RaPb (Cmcm)
functional: DFT-r2SCAN
volume: 45.1 Å^3/atom

Cs2CaP2O6 (R-3m)
functional: r2SCAN+rVV10
ρ: 4.34 g/cc
formation energy with respect to competing phases: 0 meV per atom
cohesive energy per atom: 5.22 eV per atom

hexagonal magnesium monosulfide (MgS) (P6₃/mmc)
functional: r2SCAN+rVV10
ρ: 2.23 g/cc
formation energy with respect to competing phases: 68 meV per atom
cohesive energy per atom: 4.08 eV per atom
expt.: MgS (Fm-3m): cohesive energy 4.04 eV per atom (with the zero-point energy taken out); MgS (cubic, Fm-3m): density 2.68 g/cm³ (theoretical density)

K5Te (Pmmn)
functional: DFT-r2SCAN
remark: the magnetic order is undecided
maximum local magnetic moment: 0.03 μB
magnetization: 0.01 T
spin polarization ratio at the Fermi energy (absolute value): 5 %

cubic Mg₆MnS₈ (Fm3̄m)
functional: DFT-r2SCAN
volume: 18.3 Å^3/atom

tetragonal Be₁₉CrO₂₀ (P4₂/mmc)
functional: PBEsol+U, on the structure from r2SCAN+U, of the electrons alone, at long wavelengths
refractive index: 1.849
birefringence Δn: 0.063

hexagonal FePdP (P6̄2m)
functional: DFT-r2SCAN
volume: 13.8 Å^3/atom

monoclinic KNbSe₂ (Cm)
functional: DFT-HSE06
computed band gap Eg: 1.33 eV

orthorhombic MgHf₂N₃ (Pnma)
functional: DFT-r2SCAN
minimum plasma frequency over polarization directions: 4.27 eV
ratio of the second-largest to the largest principal plasma energy: 0.74
solar absorption efficiency of a flat surface: 45 %
T_vis (daylight, 200 nm thick film): 3 %
−ε′/ε″ (555 nm): 0.00
R(555 nm): 30 %

monoclinic PaTa₂B₃O₁₂ (C2/c)
functional: DFT-r2SCAN
volume: 9.5 Å^3/atom

rhombohedral bismuth indate (BiInO₃) (R3c), (022̄1) surface plane
functional: r2SCAN+rVV10
surface energy per unit area: 1.16 J m⁻²

monoclinic CsScIBr₃ (P2₁/c)
functional: DFT-HSE06
computed direct gap Eg^dir: 4.22 eV
computed electronic band gap Eg with SOC included: 3.98 eV
ρ: 3.58 g/cc
formation energy with respect to competing phases: 22 meV per atom

rhombohedral (NH₄)₆Zn₆RhF₂₁ (R3̄)
functional: r2SCAN+rVV10
G-modulus: 39 GPa
tensile modulus: 101 GPa

TiOF (Pmn21)
functional: DFT-r2SCAN
formation enthalpy: -3.37 eV per atom

orthorhombic K₃CuSn₄ (Pmmn)
functional: DFT-HSE06
formation enthalpy: -0.25 eV per atom

trigonal CrTiNbO₆ (P3)
functional: DFT-r2SCAN
G-modulus: 124 GPa
tensile modulus: 306 GPa